Relaxed structures from a DFT study of Co on Sr's site in SrTiO3 (Pm-3m)

They can include metastable forms and reference structures, such as a clean host or a free molecule. Learned potentials proposed many of the starting structures, and made any amorphous part.

A periodic cell (CoO36Sr11Ti12, charge +1), relaxed in r2SCAN with forces of up to 0.52 eV/Å left:
60
Lattice="3.9067 7.8133 3.9067 3.9067 3.9067 -7.8133 -3.9067 7.8133 -3.9067" pbc="T T T"
Ti 2.007 13.725 -9.683
O 2.013 7.782 -9.643
Sr 0.052 7.8 -7.852
O 2.036 9.988 -7.902
Sr -0.013 11.696 -7.88
O 1.751 13.476 -7.878
Sr 3.898 15.619 -7.789
O 3.905 5.691 -6.357
O 2.005 7.788 -6.043
O -0.038 9.699 -6.037
Ti -1.902 9.808 -5.993
O 3.878 13.675 -6.04
O 1.895 15.581 -6.033
Ti 1.953 5.833 -5.934
Ti 1.998 9.778 -5.865
O 5.775 7.773 -5.77
O 3.881 9.773 -5.818
O -0.027 13.624 -5.764
Ti 5.876 13.635 -5.787
Ti 1.964 13.693 -5.806
O 1.859 3.864 -5.722
O -0.044 5.918 -5.732
O 1.924 11.712 -5.737
O 3.862 17.475 -5.731
O -2.129 7.824 -5.412
O 2.152 5.95 -4.004
O 1.834 9.652 -3.952
Sr 0.07 7.822 -3.929
Sr 3.897 7.862 -3.895
Co -3.124 8.595 -3.925
O 5.892 9.81 -3.937
O -1.828 9.881 -3.934
Sr 0.037 11.721 -3.919
Sr 3.888 11.689 -3.907
O 5.527 13.571 -3.938
O 2.035 13.859 -3.892
O -2.119 7.823 -2.453
O 1.868 3.872 -2.139
O -0.026 5.926 -2.131
O 3.877 9.741 -2.096
O 1.943 11.698 -2.113
O -0.033 13.572 -2.118
Ti -1.953 5.858 -2.005
Ti 1.979 5.883 -1.965
Ti 5.907 9.796 -2.045
O 1.955 7.797 -1.892
Ti 2.011 9.778 -1.921
Ti 1.929 13.674 -1.866
O -0.028 9.721 -1.812
O 0.007 1.799 -1.495
O 1.848 5.745 -0.054
Sr 0.02 3.974 -0.014
Sr 0.043 7.802 0.024
Sr 3.875 7.771 0.003
O 5.659 9.55 0.011
O 2.139 9.851 0.012
Sr 3.894 11.754 -0.043
O 1.853 13.356 -0.019
O 1.895 7.79 1.781
Ti 2.009 5.912 1.969

A periodic cell (CoO36Sr11Ti12, charge +1, atomic moments summing to 1.9 μB), relaxed in r2SCAN with forces of up to 0.22 eV/Å left:
60
Lattice="3.9067 7.8133 3.9067 3.9067 3.9067 -7.8133 -3.9067 7.8133 -3.9067" pbc="T T T"
O 2.028 7.774 -9.635
O 2.04 9.981 -7.906
Sr -0.015 11.703 -7.89
O 1.746 13.476 -7.916
Sr 3.881 15.619 -7.794
O 3.885 5.667 -6.402
O 2.017 7.785 -6.051
O -0.021 9.681 -6.055
O 3.873 13.676 -6.055
O 1.896 15.586 -6.031
Ti 1.932 5.835 -5.926
Ti -1.875 9.833 -5.929
Ti 2 9.777 -5.867
O 5.755 7.782 -5.752
O 3.883 9.773 -5.825
O 1.926 11.717 -5.758
O -0.023 13.631 -5.786
Ti 5.842 13.628 -5.781
Ti 1.954 13.696 -5.832
O 1.849 3.866 -5.714
O -0.051 5.933 -5.733
O 3.862 17.468 -5.727
O -2.15 7.805 -5.387
O 2.146 5.96 -4.005
O 1.85 9.662 -3.954
Sr 0.074 7.838 -3.925
Sr 3.899 7.853 -3.891
Co -3.159 8.562 -3.93
O 5.879 9.812 -3.927
O -1.685 10.005 -3.939
Sr 0.059 11.75 -3.925
Sr 3.887 11.675 -3.908
O 5.491 13.569 -3.933
O 2.022 13.836 -3.899
Sr 3.931 15.612 -3.95
O -2.144 7.801 -2.489
O 1.858 3.882 -2.152
O -0.029 5.937 -2.127
O 3.881 9.734 -2.077
O 1.952 11.694 -2.115
O -0.033 13.565 -2.104
Ti -1.959 5.834 -2.006
Ti 1.974 5.884 -1.958
Ti 5.902 9.797 -2.023
O 1.953 7.797 -1.896
Ti -1.874 9.842 -1.937
Ti 2.014 9.768 -1.914
Ti 1.925 13.649 -1.861
O -0.015 9.712 -1.795
O -0.011 1.783 -1.46
O 1.863 5.751 -0.054
Sr 0.04 3.978 -0.011
Sr 0.039 7.803 0.023
Sr 3.885 7.778 0.018
O 5.658 9.548 0.039
O 2.144 9.85 0.019
Sr 3.903 11.745 -0.036
O 1.858 13.326 -0.017
O 1.892 7.788 1.785
Ti 2.008 5.913 1.985

A periodic cell (CoO36Sr11Ti12, charge +1, atomic moments summing to 3.8 μB), relaxed in r2SCAN:
60
Lattice="3.9067 7.8133 3.9067 3.9067 3.9067 -7.8133 -3.9067 7.8133 -3.9067" pbc="T T T"
O 1.996 7.777 -9.641
O 2.041 9.965 -7.897
Sr -0.008 11.713 -7.887
O 1.757 13.485 -7.896
Sr 3.907 15.628 -7.782
O 3.876 5.723 -6.315
O 1.982 7.796 -6.037
O -0.032 9.711 -6.047
Ti -1.885 9.818 -5.973
O 3.87 13.668 -6.05
O 1.903 15.588 -6.032
Ti 1.949 5.837 -5.921
Ti 2.004 9.779 -5.865
O 5.783 7.78 -5.759
O 3.886 9.768 -5.818
O 1.921 11.712 -5.758
O -0.027 13.634 -5.778
Ti 5.859 13.639 -5.786
Ti 1.959 13.692 -5.817
O 1.861 3.866 -5.718
O -0.046 5.905 -5.739
O 3.865 17.483 -5.725
O -2.103 7.796 -5.474
O 2.125 5.958 -3.99
O 1.834 9.653 -3.952
Sr 0.077 7.811 -3.929
Sr 3.899 7.848 -3.899
Co -3.16 8.549 -3.917
O 5.896 9.821 -3.931
O -1.774 9.926 -3.938
Sr 0.047 11.738 -3.923
Sr 3.881 11.685 -3.906
O 5.528 13.562 -3.933
O 2.035 13.834 -3.909
Sr 3.94 15.606 -3.941
O -2.114 7.792 -2.43
O 1.879 3.873 -2.139
O -0.025 5.904 -2.114
O 3.882 9.734 -2.089
O 1.942 11.691 -2.114
O -0.032 13.574 -2.11
Ti -1.953 5.839 -2.001
Ti 1.978 5.888 -1.96
Ti 5.908 9.797 -2.035
O 1.942 7.799 -1.892
Ti -1.885 9.841 -1.893
Ti 2.018 9.779 -1.919
Ti 1.936 13.664 -1.875
O -0.027 9.727 -1.813
O -0.02 1.81 -1.53
Sr 0.015 3.977 -0.006
O 1.852 5.74 -0.049
Sr 0.035 7.804 0.016
Sr 3.882 7.769 0.006
O 5.664 9.561 0.021
O 2.127 9.851 0.009
Sr 3.896 11.746 -0.036
O 1.856 13.363 -0.021
O 1.894 7.79 1.781
Ti 2.016 5.92 1.974

A periodic cell (CoO36Sr11Ti12, atomic moments summing to 2.9 μB), relaxed in r2SCAN with forces of up to 0.20 eV/Å left:
60
Lattice="3.9067 7.8133 3.9067 3.9067 3.9067 -7.8133 -3.9067 7.8133 -3.9067" pbc="T T T"
O -0.048 9.832 -9.596
O 2.073 9.757 -7.838
Sr 0.022 11.691 -7.823
O 1.722 13.634 -7.839
O 3.894 5.468 -6.234
O -0.025 9.557 -6.003
O 3.836 13.546 -6.008
Ti 2.036 5.779 -5.909
O 2.128 7.756 -5.876
O 5.611 7.764 -5.868
Ti -1.922 9.746 -5.898
O 1.779 11.696 -5.851
Ti 1.968 13.675 -5.858
O 2.018 15.599 -5.898
O 5.703 15.622 -5.917
Ti 1.995 9.744 -5.848
O 3.861 9.886 -5.755
O -0.062 5.986 -5.718
O 2.143 5.833 -3.962
Sr 0.114 7.774 -3.924
Sr 3.914 7.828 -3.868
O -1.822 9.714 -3.917
O 5.896 9.704 -3.916
O 1.809 9.752 -3.907
Sr 0.004 11.675 -3.929
Sr 3.919 11.704 -3.903
O 2.033 13.722 -3.883
O 5.608 13.684 -3.936
Sr 3.932 15.603 -3.946
Co -3.003 7.973 -3.737
O -0.022 5.689 -2.157
O -0.076 13.453 -2.134
O 2.069 3.863 -1.984
O -1.815 7.792 -2.004
O 1.783 7.787 -1.969
O 3.85 9.629 -2.048
Ti 5.914 9.785 -1.988
O -0.053 2.105 -1.865
Ti -1.918 5.813 -1.944
Ti 1.978 5.835 -1.933
Ti 1.984 9.74 -1.915
Ti -1.908 9.802 -1.912
O 2.041 11.731 -1.898
O 5.609 11.677 -1.913
Ti 1.972 13.654 -1.939
O 3.864 5.955 -1.811
O -0.044 9.914 -1.816
O 1.657 15.625 -1.803
Sr 0.019 3.875 0.004
O 1.768 5.814 -0.033
Sr 0.014 7.793 0.006
Sr 3.915 7.788 0.035
O 2.027 9.725 -0.006
O 5.708 9.674 0.012
Sr 3.924 11.653 -0.003
Sr 0.024 11.751 0.017
O 1.672 13.802 0.016
O 1.986 7.785 1.883
Ti 2.002 5.873 1.985
Ti 2.003 9.711 1.991

A periodic cell (CoO36Sr11Ti12, atomic moments summing to 2.9 μB), relaxed in r2SCAN with forces of up to 0.19 eV/Å left:
60
Lattice="3.9067 7.8133 3.9067 3.9067 3.9067 -7.8133 -3.9067 7.8133 -3.9067" pbc="T T T"
Ti 1.933 9.755 -9.781
Ti 1.944 13.708 -9.76
O 1.854 7.823 -9.637
O 1.808 9.957 -7.909
O 2.03 13.505 -7.866
Sr -0.019 11.728 -7.716
Co 3.731 4.037 -6.885
O 1.93 7.805 -6.14
O 1.987 15.629 -6.069
O 3.85 17.711 -6.127
O 3.856 9.782 -6.027
Ti 1.868 5.921 -5.852
O -0.04 9.761 -5.851
Ti 1.939 9.776 -5.862
Ti 1.97 13.675 -5.85
O 1.959 3.911 -5.783
O 3.864 5.812 -5.803
O -1.964 7.809 -5.827
O 5.782 7.798 -5.768
Ti -2.003 9.754 -5.824
Ti 5.856 9.811 -5.832
O 1.898 11.718 -5.768
O 3.9 13.625 -5.766
O 1.807 6.041 -3.981
O 1.989 9.585 -3.985
O 5.671 9.88 -3.983
O -2.032 9.973 -3.979
O 6.078 13.387 -3.957
O 1.829 13.816 -3.978
O 2.027 17.439 -3.993
Sr -0.089 7.833 -3.907
Sr 3.884 7.815 -3.915
Sr -0.019 11.729 -3.923
Sr 3.879 11.724 -3.914
Sr 3.852 15.64 -3.915
O -2.135 7.836 -2.278
O 1.915 3.932 -2.181
O 1.93 11.694 -2.191
O 3.887 13.673 -2.159
O 3.877 5.893 -2.096
O -0.05 9.734 -2.091
Ti 5.825 9.742 -1.957
O -0.041 13.59 -1.97
O -0.069 5.916 -1.934
Ti 1.946 5.871 -1.945
Ti 1.928 9.781 -1.938
O 3.884 9.752 -1.921
Ti 1.877 13.704 -1.926
O 1.932 7.817 -1.849
O 1.976 5.694 -0.071
O 1.824 9.927 -0.061
O 2.066 13.457 -0.092
Sr -0.01 3.907 -0.019
Sr -0.005 7.814 -0.015
Sr 3.885 7.814 0.013
Sr 3.905 11.714 -0.033
Sr 0 11.757 -0.008
O 1.912 7.803 1.674
O 3.882 9.84 1.728
Ti 1.992 9.711 1.993

A periodic cell (CoO36Sr11Ti12, charge +2, atomic moments summing to 1 μB), relaxed in r2SCAN with forces of up to 0.59 eV/Å left:
60
Lattice="3.9067 7.8133 3.9067 3.9067 3.9067 -7.8133 -3.9067 7.8133 -3.9067" pbc="T T T"
Ti 2.038 13.75 -9.671
O 2.034 7.781 -9.646
O 2.019 9.989 -7.911
Sr -0.017 11.701 -7.879
O 1.745 13.47 -7.891
Sr 3.898 15.622 -7.788
O 3.916 5.681 -6.418
O 2.013 7.789 -6.035
O -0.04 9.695 -6.023
Ti -1.884 9.827 -6.004
O 3.882 13.677 -6.044
O 1.901 15.58 -6.035
Ti 1.915 5.84 -5.93
Ti 2.011 9.789 -5.865
O 5.779 7.773 -5.779
O 3.888 9.776 -5.83
O -0.025 13.626 -5.773
Ti 5.825 13.623 -5.785
Ti 1.946 13.698 -5.803
O 1.865 3.866 -5.731
O -0.047 5.932 -5.738
O 1.925 11.718 -5.743
O 3.865 17.473 -5.741
O -2.149 7.831 -5.353
O 2.155 5.942 -4.006
O 1.845 9.661 -3.953
Sr 0.091 7.812 -3.926
Sr 3.894 7.863 -3.893
Co -3.127 8.596 -3.921
O 5.887 9.809 -3.94
O -1.829 9.872 -3.932
Sr 0.052 11.737 -3.92
Sr 3.878 11.678 -3.908
O 5.509 13.57 -3.934
O 2.027 13.86 -3.888
Sr 3.951 15.611 -3.95
O -2.14 7.831 -2.517
O 1.866 3.868 -2.127
O -0.028 5.94 -2.119
O 3.884 9.741 -2.083
Ti 5.908 9.798 -2.052
O 1.946 11.702 -2.107
O -0.032 13.574 -2.106
Ti -1.954 5.815 -2.007
Ti 1.975 5.892 -1.965
O 1.959 7.803 -1.896
Ti 2.03 9.771 -1.92
Ti 1.916 13.636 -1.866
O -0.021 9.717 -1.82
O 0.014 1.783 -1.424
O 1.863 5.754 -0.056
Sr 0.013 3.996 -0.009
Sr 0.037 7.792 0.026
Sr 3.874 7.762 -0.01
O 5.658 9.545 0.022
O 2.145 9.846 0.02
Sr 3.898 11.757 -0.047
O 1.858 13.346 -0.021
O 1.906 7.793 1.788
Ti 2.01 5.917 1.969

A periodic cell (CoO36Sr11Ti12, charge +2, atomic moments summing to 2.9 μB), relaxed in r2SCAN with forces of up to 0.39 eV/Å left:
60
Lattice="3.9067 7.8133 3.9067 3.9067 3.9067 -7.8133 -3.9067 7.8133 -3.9067" pbc="T T T"
O 2.081 7.771 -9.621
O 2.03 9.99 -7.922
Sr -0.016 11.712 -7.892
O 1.756 13.463 -7.915
Sr 3.875 15.631 -7.8
O 3.905 5.72 -6.372
O -0.014 9.724 -6.061
O 3.891 13.702 -6.06
O 1.996 7.79 -6.041
Ti -1.84 9.834 -5.963
O 1.886 15.575 -6.037
Ti 1.923 5.847 -5.93
Ti 2.024 9.792 -5.869
O 3.898 9.763 -5.838
O 1.962 11.719 -5.759
O -0.026 13.605 -5.792
Ti 5.763 13.611 -5.789
Ti 1.913 13.696 -5.821
O 1.885 3.863 -5.725
O -0.054 5.911 -5.738
O 5.796 7.795 -5.74
O 3.872 17.442 -5.734
O -2.099 7.821 -5.399
O 2.138 5.949 -4.005
O 1.855 9.664 -3.959
Sr 0.1 7.826 -3.93
Sr 3.889 7.865 -3.889
Co -3.153 8.565 -3.924
O 5.886 9.827 -3.93
O -1.729 9.965 -3.931
Sr 0.063 11.75 -3.921
Sr 3.87 11.676 -3.889
O 5.494 13.57 -3.931
O 2.022 13.835 -3.908
Sr 3.921 15.601 -3.935
O -2.235 7.803 -2.591
O 1.814 3.872 -2.133
O -0.037 5.977 -2.121
O 3.885 9.75 -2.075
O 1.93 11.69 -2.109
O -0.032 13.595 -2.097
Ti -1.956 5.757 -2.001
Ti 1.954 5.891 -1.965
Ti 5.905 9.8 -2.035
O 1.981 7.8 -1.896
Ti 2.019 9.77 -1.905
Ti -1.875 9.884 -1.899
Ti 1.923 13.64 -1.862
O -0.023 9.681 -1.81
O 0.003 1.693 -1.351
O 1.869 5.754 -0.056
Sr 3.909 11.744 -0.053
Sr 0.034 3.993 0.006
Sr 0.023 7.794 0.01
Sr 3.881 7.77 0
O 5.659 9.552 0.043
O 2.152 9.852 0.028
O 1.862 13.321 -0.024
O 1.886 7.803 1.778
Ti 2.015 5.931 1.985

A periodic cell (CoO36Sr11Ti12, charge +2, atomic moments summing to 4.7 μB), relaxed in r2SCAN with forces of up to 0.37 eV/Å left:
60
Lattice="3.9067 7.8133 3.9067 3.9067 3.9067 -7.8133 -3.9067 7.8133 -3.9067" pbc="T T T"
Ti 2.039 13.754 -9.652
O 2.019 7.776 -9.647
O 2.021 9.962 -7.896
Sr -0.012 11.709 -7.886
O 1.756 13.479 -7.878
Sr 3.909 15.633 -7.776
O 3.89 5.686 -6.343
O 2 7.785 -6.026
O -0.043 9.689 -6.031
Ti -1.882 9.83 -6.029
O 3.879 13.673 -6.041
O 1.906 15.585 -6.027
Ti 1.919 5.841 -5.922
Ti 2.01 9.786 -5.862
O 5.767 7.769 -5.771
O 3.887 9.773 -5.828
O 1.927 11.712 -5.753
O -0.028 13.628 -5.777
Ti 5.822 13.627 -5.791
Ti 1.945 13.698 -5.801
O 1.867 3.867 -5.733
O -0.051 5.92 -5.744
O 3.87 17.483 -5.742
O -2.137 7.811 -5.44
O 2.125 5.941 -3.988
O 1.837 9.662 -3.951
Sr 0.104 7.801 -3.929
Sr 3.893 7.855 -3.895
Co -3.088 8.626 -3.921
O 5.886 9.803 -3.943
O -1.77 9.935 -3.935
Sr 0.055 11.742 -3.923
Sr 3.885 11.683 -3.903
O 5.53 13.578 -3.935
O 2.029 13.837 -3.899
Sr 3.941 15.612 -3.946
O -2.139 7.81 -2.455
O 1.854 3.865 -2.136
O -0.032 5.924 -2.102
O 3.884 9.736 -2.087
Ti 5.909 9.799 -2.058
O 1.942 11.693 -2.106
O -0.031 13.573 -2.102
Ti -1.956 5.811 -1.997
Ti 1.973 5.892 -1.964
O 1.952 7.797 -1.896
Ti 2.029 9.77 -1.918
Ti 1.921 13.638 -1.871
O -0.03 9.709 -1.814
O -0.002 1.788 -1.499
Sr 0.002 4.003 -0.006
O 1.861 5.741 -0.048
Sr 0.035 7.793 0.022
Sr 3.873 7.766 -0.006
O 5.664 9.557 0.003
O 2.127 9.848 0.008
Sr 3.895 11.748 -0.049
O 1.87 13.367 -0.019
O 1.905 7.792 1.786
Ti 2.011 5.919 1.967

A periodic cell (CoO78Sr25Ti26, charge +1), relaxed in r2SCAN:
130
Lattice="11.72 3.9067 0 0 11.72 -3.9067 3.9067 0 11.72" pbc="T T T"
O 1.803 11.739 -2.439
O 7.795 13.675 -2.066
Ti 1.941 9.794 -2.005
Ti 9.781 9.784 -1.964
O 3.891 9.859 -2.027
O 9.72 11.701 -2.025
Ti 9.822 13.715 -2.007
O 7.819 9.703 -1.898
Ti 5.865 9.781 -1.94
O 5.898 11.726 -1.874
O 11.704 13.584 -1.853
O 2.004 7.822 -1.78
O 2.021 10.008 -0.065
Co 0.821 0.816 -0.011
O 2.103 2.103 -0.013
Sr 7.827 3.89 -0.013
Sr 3.97 3.965 -0.011
O 1.897 5.702 -0.012
O 9.454 5.834 -0.008
O 5.987 5.951 -0.003
Sr 3.943 7.843 -0.004
Sr 7.819 7.847 0.007
Sr 11.735 7.874 -0.01
O 5.806 9.688 -0.001
O 9.836 9.816 -0.007
Sr 3.968 11.704 0.039
Sr 7.845 11.713 -0.023
Sr 11.708 11.723 -0.012
O 9.654 13.601 -0.005
O 11.745 5.709 1.462
O 1.984 7.829 1.766
O 5.906 11.733 1.821
O 11.723 13.657 1.837
Ti 5.922 1.965 1.928
O 5.85 3.911 1.854
O 3.914 5.849 1.853
Ti 9.79 5.832 1.899
Ti 1.978 5.916 1.929
O 9.865 7.792 1.889
O 7.83 9.725 1.902
Ti 1.952 9.806 1.949
Ti 9.795 9.758 1.949
Ti 9.767 13.675 1.919
O 9.702 3.894 2.05
Ti 5.894 5.875 1.96
O 3.914 9.791 2
Ti 5.874 9.794 1.993
O 11.739 9.811 2.01
O 9.749 11.722 2.01
O 3.881 1.898 2.097
Ti 2.015 2.017 2.057
O 1.909 3.884 2.087
O 7.83 5.886 2.111
O 5.849 7.829 2.086
O 1.747 1.768 3.863
O 5.982 2.069 3.906
Sr 7.834 3.915 3.896
Sr 11.688 3.862 3.876
Sr 3.939 3.952 3.919
O 5.764 5.734 3.903
O 10.026 5.922 3.858
O 2.038 5.975 3.879
Sr 3.911 7.828 3.902
Sr 7.843 7.835 3.904
O 9.714 9.71 3.898
O 5.919 9.994 3.936
Sr 3.869 11.675 3.947
Sr 7.878 11.713 3.852
Sr 11.736 11.742 3.903
O 13.593 13.566 3.873
O 9.868 13.752 3.895
Sr 11.728 7.881 3.95
O 3.909 1.947 5.671
O 7.843 5.842 5.705
O 5.903 7.823 5.679
O 13.706 7.807 5.728
O 3.895 9.69 5.743
Ti 5.865 1.968 5.81
O 9.799 3.918 5.771
Ti 5.885 5.895 5.84
Ti 9.806 5.871 5.834
O 11.722 9.75 5.781
Ti 13.68 9.809 5.844
O 9.786 11.731 5.781
Ti 9.828 13.684 5.831
O 3.922 5.89 5.93
Ti 13.7 5.876 5.937
O 9.735 7.825 5.893
Ti 5.844 9.775 5.933
Ti 9.768 9.79 5.86
O 7.794 9.853 5.91
O 13.641 11.712 5.922
O 11.705 13.667 5.936
Ti 13.727 13.719 5.891
O 7.805 1.985 5.997
O 5.853 3.906 6.006
O 13.667 3.92 5.979
O 11.751 5.903 6.034
O 5.715 11.741 6.325
O 5.646 1.761 7.838
Sr 11.717 3.905 7.803
Sr 3.904 3.997 7.768
Sr 7.86 3.961 7.771
O 9.658 5.804 7.79
O 5.97 6.009 7.801
O 13.924 5.951 7.833
Sr 3.878 7.829 7.804
Sr 7.855 7.829 7.798
Sr 11.728 7.845 7.823
O 5.836 9.447 7.806
O 13.614 9.677 7.797
O 9.834 9.835 7.804
Sr 7.878 11.737 7.806
Sr 11.742 11.721 7.803
O 9.638 13.621 7.805
O 13.689 13.682 7.8
O 7.782 1.918 9.606
O 5.802 3.887 9.599
O 13.6 3.896 9.626
O 11.726 5.901 9.589
Ti 5.921 2.025 9.651
O 3.926 5.91 9.679
Ti 9.794 5.879 9.744
O 9.707 7.821 9.685
O 9.766 3.915 9.829
Ti 13.685 5.849 9.849
Ti 5.886 5.927 9.76
O 13.773 7.786 9.824
O 7.816 5.821 9.851
O 3.928 1.798 10.238

A periodic cell (CoO78Sr25Ti26, charge +3, atomic moments summing to 1.8 μB), relaxed in r2SCAN:
130
Lattice="11.72 3.9067 0 0 11.72 -3.9067 3.9067 0 11.72" pbc="T T T"
O 3.864 9.69 -2.203
O 7.87 13.615 -2.188
O 1.876 7.827 -2.071
Ti 5.846 9.74 -2.008
Ti 9.76 9.768 -1.981
O 5.804 11.706 -1.969
O 9.846 11.732 -2.044
Ti 1.896 9.781 -1.943
O 7.803 9.851 -1.875
O 2.053 11.725 -1.874
Ti 9.836 13.696 -1.918
O 11.733 13.689 -1.624
O 2.085 1.998 0.002
Sr 3.912 3.915 0.01
Sr 7.845 3.944 0.04
O 5.929 5.84 -0.012
O 1.897 5.902 -0.023
O 9.681 5.929 -0.001
Sr 3.917 7.77 -0.035
Sr 7.82 7.805 -0.029
Sr 11.729 7.825 0.013
O 2.152 9.704 -0.021
O 5.695 9.738 -0.03
O 9.847 9.771 -0.03
Sr 3.919 11.733 -0.026
Sr 7.824 11.712 -0.036
Sr 11.72 11.674 -0.007
O 9.599 13.649 -0.021
O 7.801 9.72 1.814
O 11.73 13.618 1.791
Ti 1.939 1.907 1.902
Ti 5.881 1.942 1.931
O 1.934 3.92 1.93
Ti 1.965 5.826 1.939
O 3.914 5.829 1.891
Ti 5.898 5.844 1.935
Ti 9.827 5.81 1.879
O 11.735 5.884 1.943
Ti 1.958 9.74 1.886
Ti 5.852 9.746 1.874
Ti 9.758 9.733 1.922
O 5.915 11.7 1.909
O 9.732 11.716 1.937
Ti 9.778 13.662 1.941
O 13.626 15.61 1.884
O 3.931 2.004 2.037
O 5.925 3.9 1.952
O 9.695 3.914 2.006
O 7.818 5.902 1.998
O 1.989 7.816 1.991
O 5.826 7.812 1.956
O 9.803 7.823 1.958
O 11.715 9.791 2.015
O 3.912 9.789 2.094
Sr 3.916 7.729 3.831
Sr 7.863 7.748 3.835
Sr 3.905 11.71 3.819
Sr 7.853 11.715 3.819
Sr 11.698 11.665 3.841
O 6.007 1.943 3.886
O 1.909 2.001 3.91
Sr 3.912 3.869 3.878
Sr 7.825 3.898 3.901
Sr 11.723 3.952 3.885
O 2.02 5.852 3.906
O 5.816 5.874 3.909
O 9.815 5.877 3.905
Sr 11.732 7.783 3.87
O 6.01 9.806 3.92
O 9.63 9.778 3.903
O 9.905 13.661 3.903
O 13.522 13.739 3.915
O 3.911 9.614 5.702
O 11.717 9.636 5.745
O 3.926 1.881 5.779
O 9.839 3.897 5.833
Ti 5.878 5.797 5.843
O 7.812 5.76 5.81
Ti 13.685 5.826 5.82
Ti 9.769 5.858 5.811
O 9.628 7.827 5.849
Ti 5.984 9.682 5.762
Ti 13.695 9.703 5.841
Ti 9.823 9.763 5.838
O 9.957 11.72 5.847
Ti 13.551 13.592 5.763
Ti 5.877 1.914 5.85
O 5.783 3.889 5.854
O 11.726 5.941 5.903
O 3.908 5.968 5.893
O 6.005 7.838 5.908
O 13.778 7.804 5.902
O 13.532 11.741 5.883
Ti 9.681 13.642 5.862
O 7.823 2.004 5.972
O 7.772 9.993 6.048
O 5.315 11.68 6.014
O 11.774 13.887 6.057
Co 3.908 10.892 6.984
Sr 11.672 3.919 7.739
O 5.796 1.864 7.832
Sr 3.914 3.895 7.783
Sr 7.808 3.889 7.8
O 13.736 5.745 7.829
O 5.91 5.817 7.794
O 9.745 5.846 7.805
Sr 3.914 7.723 7.794
Sr 7.874 7.728 7.814
Sr 11.734 7.78 7.792
O 9.888 9.745 7.792
O 13.595 9.759 7.791
O 5.324 9.926 7.776
Sr 11.69 11.667 7.822
O 14.223 13.823 7.774
Sr 7.784 11.762 7.863
O 7.788 1.693 9.668
O 9.593 3.87 9.742
O 11.767 5.608 9.715
O 3.908 5.736 9.687
Ti 9.79 5.809 9.746
Ti 5.875 5.862 9.741
O 13.513 7.795 9.719
Ti 5.779 1.991 9.79
O 3.914 2.272 9.784
O 6.035 3.889 9.759
Ti 13.726 5.892 9.768
O 7.826 5.962 9.801
O 9.884 7.786 9.753
O 14.222 3.868 9.925
O 9.649 1.942 11.701

A periodic cell (CoO78Sr25Ti26, charge -1, atomic moments summing to 2 μB), relaxed in r2SCAN:
130
Lattice="11.72 3.9067 0 0 11.72 -3.9067 3.9067 0 11.72" pbc="T T T"
O 2.101 7.802 -1.957
O 7.792 9.636 -2.036
Ti 1.886 9.798 -1.971
O 1.666 11.709 -1.99
O 6.004 11.729 -1.977
O 11.705 13.395 -1.989
Ti 9.808 13.7 -1.983
O 5.713 7.817 -1.935
Ti 5.829 9.786 -1.939
Ti 9.747 9.788 -1.944
O 3.88 9.944 -1.879
O 11.705 9.889 -1.859
O 9.586 11.709 -1.935
O 7.809 13.856 -1.855
O 1.663 1.89 -0.013
Sr 3.912 3.922 -0.009
Sr 7.84 3.891 -0.02
O 5.715 5.842 0.001
O 10.015 5.832 -0.01
O 2.04 5.872 0.003
Sr 3.885 7.831 -0.003
Sr 7.798 7.845 -0.004
Sr 11.713 7.869 0
O 1.858 9.772 -0.005
O 5.919 9.787 -0.007
O 9.672 9.757 0.004
Sr 3.902 11.719 0.03
Sr 7.804 11.73 -0.007
Sr 11.71 11.727 0.01
O 9.846 13.708 -0.003
Co 11.704 4.661 0.756
O 3.871 1.782 1.791
O 7.817 5.679 1.793
O 7.8 13.557 1.822
O 2.115 3.906 1.913
O 10.029 3.893 1.888
O 6.006 7.807 1.919
O 3.894 9.634 1.872
O 11.707 9.622 1.877
O 9.885 11.72 1.938
Ti 9.745 13.677 1.946
Ti 1.962 1.986 2
Ti 5.869 1.963 1.961
O 5.678 3.908 1.969
Ti 1.954 5.872 1.961
Ti 5.852 5.86 1.954
Ti 9.745 5.891 1.992
O 1.806 7.807 1.95
O 9.575 7.811 1.951
Ti 1.941 9.772 1.966
Ti 5.855 9.769 1.982
Ti 9.754 9.778 1.963
O 7.801 9.912 2.023
O 2.047 11.716 1.954
O 5.72 11.715 1.97
O 11.7 13.785 2.046
O 3.901 6.015 2.064
O 11.705 6.112 2.19
O 2.103 1.935 3.902
O 5.714 1.93 3.893
Sr 3.905 3.913 3.93
Sr 7.785 3.902 3.937
O 9.587 5.809 3.908
O 5.982 5.866 3.898
Sr 3.895 7.837 3.928
Sr 7.777 7.834 3.937
O 5.776 9.729 3.894
O 13.569 9.738 3.899
O 9.833 9.775 3.903
Sr 3.894 11.699 3.924
Sr 7.795 11.727 3.914
Sr 11.716 11.736 3.922
O 9.621 13.646 3.911
O 13.737 13.664 3.895
Sr 11.71 3.904 3.955
Sr 11.708 7.866 3.973
O 11.701 5.764 5.709
O 5.941 3.899 5.83
O 3.896 5.768 5.752
O 9.835 7.804 5.833
O 7.802 9.673 5.776
O 5.963 11.704 5.778
O 13.735 11.702 5.832
O 11.697 13.574 5.752
Ti 5.842 1.958 5.899
O 9.649 3.904 5.898
Ti 5.854 5.883 5.869
Ti 9.756 5.863 5.878
Ti 13.661 5.875 5.905
O 5.769 7.795 5.857
O 13.57 7.806 5.859
O 3.889 9.783 5.883
Ti 5.804 9.812 5.91
Ti 9.728 9.775 5.878
O 11.702 9.84 5.945
Ti 13.657 9.796 5.866
O 9.656 11.715 5.881
Ti 9.752 13.678 5.871
Ti 13.684 13.719 5.892
O 3.892 2.052 6.008
O 7.804 5.939 6.004
O 6.01 1.975 7.8
Sr 3.897 3.935 7.832
Sr 7.793 3.897 7.836
Sr 11.702 3.899 7.824
O 5.733 5.84 7.814
O 9.904 5.887 7.819
O 13.48 5.855 7.802
Sr 3.894 7.823 7.799
Sr 7.8 7.82 7.825
Sr 11.72 7.824 7.834
O 5.964 9.709 7.804
O 9.663 9.743 7.813
O 13.756 9.771 7.81
Sr 7.763 11.708 7.8
Sr 11.703 11.716 7.805
O 13.524 13.595 7.803
O 9.878 13.7 7.811
O 3.888 1.91 9.484
O 7.807 5.738 9.65
O 9.851 3.906 9.744
O 13.525 3.898 9.713
Ti 5.799 1.939 9.805
O 5.744 3.898 9.801
Ti 13.724 5.848 9.802
Ti 5.868 5.881 9.77
Ti 9.78 5.87 9.783
O 13.759 7.808 9.769
O 7.778 2.035 9.932
O 11.714 5.963 9.937
